r2SCAN+rVV10 gives an ultrathin sheet of In2 S2 Se1 Si1 (P-1) (layer count 1) a conduction band minimum below the vacuum level of 2.94 eV.

r²SCAN gives a (0 1 0) slab of Sc2 Te3 (C2/m) (18.2 Å slab) a conduction band minimum below the vacuum level of 4.46 eV.

r²SCAN gives a (0 1 0) slab of O6 Th1 Ti1 Zr1 (Cm) (3.9 Å slab) a conduction band minimum below the vacuum level of 2.78 eV.

HSE predicts that the (110) surface of In2AsSb (I-42d) (8.9 Å film) has a conduction band minimum below the vacuum level of 3.72 eV.

r2SCAN-L gives a (11-20) slab of F6 Ni1 Sr1 (R-3m) (7.1 Å slab) a conduction band minimum below the vacuum level of 7.10 eV.

DFT-LDA gives a sheet of Ge2PtS2Te2 (C2/m) (2 layers) a conduction band minimum below the vacuum level of 5.16 eV.

WC gives a (1 0 0) slab of S1 Sc1 Se1 (P2_1) (7.4 Å slab) (remark: doubtful: the cells may differ in a second way, such as a distortion that only some of them made, so their differences needn't come from the stated change) a conduction band minimum below the vacuum level of 3.71 eV.

r2SCAN+D3(BJ) gives an ultrathin sheet of S4 Se2 Sn3 (C2/m) (layer count 1) a conduction band minimum below the vacuum level of 5.15 eV.

r2SCAN+rVV10 predicts that a sheet of MoTe2 (P63mc) (3 layers) (remark: doubtful) has a conduction band minimum below the vacuum level of 3.93 eV. As measured, MoTe2 (P63/mmc) has an electron affinity of 4.14 eV (film, 5.6 nm, UPS valence edge combined with the Tauc gap).

HSE predicts that a (0 1 0) slab of Se3 Sr1 Zr1 (Pnma) (3.9 Å slab) has a conduction band minimum below the vacuum level of 4.20 eV.

r²SCAN predicts that a (1 0 0) slab of Au1 Cl2 K1 (C2/m) (12.2 Å slab) has a conduction band minimum below the vacuum level of 2.53 eV.

r²SCAN predicts that a (1 0 0) slab of Fr2 Nb1 Rb1 Te4 (I-42m) (9.2 Å slab) (remark: doubtful: the cells may differ in a second way, such as a distortion that only some of them made, so their differences needn't come from the stated change) has a conduction band minimum below the vacuum level of 3.44 eV.

GGA-PBEsol predicts that a (0 1 0) slab of Ca1 Pb2 Te3 (Immm) (9.6 Å slab) has a conduction band minimum below the vacuum level of 3.48 eV.

HSEsol predicts that the (11-20) surface of KPrTe2 (R-3m) (4.6 Å film) (remark: doubtful: this k-mesh is coarse for a metal) has a conduction band minimum below the vacuum level of 2.70 eV.

DFT-LDA gives an ultrathin sheet of Pt4 S2 Se3 Te3 (Cm) (layer count 1) (remark: doubtful) a conduction band minimum below the vacuum level of 4.33 eV.

GGA-PBEsol gives a (1 0 0) slab of Cu1 F1 Se1 Sr1 (P4/nmm) (4.0 Å slab) a conduction band minimum below the vacuum level of 2.95 eV.

DFT-LDA predicts that a (11-20) slab of Ga1 Hg1 Sb1 Te1 (R3m) (4.4 Å slab) has a conduction band minimum below the vacuum level of 4.16 eV.

HSE predicts that a (110)-oriented film of K1 Na2 Sb1 (ca. 8 Å thick) has a conduction band minimum below the vacuum level of 2.83 eV.

DFT-LDA gives a (0 1 0) slab of S2 Y1 (C2/m) (8.5 Å slab) a conduction band minimum below the vacuum level of 3.46 eV.

r²SCAN predicts that the (101) surface of AuGaSe2 (P42/m) (13.2 Å film) has a conduction band minimum below the vacuum level of 3.86 eV.

r²SCAN predicts that a (001) film of CaSn2Te3 (about 13 Å thick ({110} on the underlying cubic axes), with Se for the outermost Te) has a conduction band minimum below the vacuum level of 4.33 eV.

HSE predicts that a (1 0 0) slab of O2 Pb1 (Pnma) (16.3 Å slab) (remark: doubtful: this k-mesh is coarse for a metal) has a conduction band minimum below the vacuum level of 7.25 eV.

r²SCAN gives a (10-10) slab of Br3 Ge1 In1 (R-3) (8.4 Å slab) a conduction band minimum below the vacuum level of 3.27 eV.

GGA-PBEsol predicts that the (100) surface of Ag2ClBr (Fmm2) (11.2 Å film) has a conduction band minimum below the vacuum level of 4.54 eV.

GGA-PBEsol predicts that a (1 0 0) slab of Br5 Cl1 Cs2 Ti1 (I4mm) (11.2 Å slab) has a conduction band minimum below the vacuum level of 4.86 eV.

vdW-DF-cx predicts that an ultrathin sheet of Ge1 Pd1 Se4 (P2/m) (layer count 1) has a conduction band minimum below the vacuum level of 5.29 eV.

EV93 gives a (1 1 0) slab of Pb4 S5 Sn1 (I4/m) (6.6 Å slab) a conduction band minimum below the vacuum level of 2.52 eV.

vdW-DF3-opt1 gives a (0 1 0) slab of Br2 Cs1 F1 Sn1 (P2_1/m) (10.9 Å slab) a conduction band minimum below the vacuum level of 2.90 eV.

r2SCAN+D3(BJ) predicts that an ultrathin sheet of Hf1 S4 Sn1 (P2_1/m) (2 monolayers) has a conduction band minimum below the vacuum level of 5.24 eV.

PBEsol+D3(BJ) predicts that a (1 1 0) slab of As1 B2 P1 (I-42d) (9.8 Å slab) has a conduction band minimum below the vacuum level of 4.80 eV.

GGA-PBEsol gives a (0 1 0) slab of Bi2 Ge2 Se5 (Cm) (5.7 Å slab) a conduction band minimum below the vacuum level of 3.57 eV.

r2SCAN+D3(BJ) predicts that an ultrathin sheet of Ge1 S4 Se4 Sn3 (Pm) (2 monolayers) has a conduction band minimum below the vacuum level of 5.44 eV.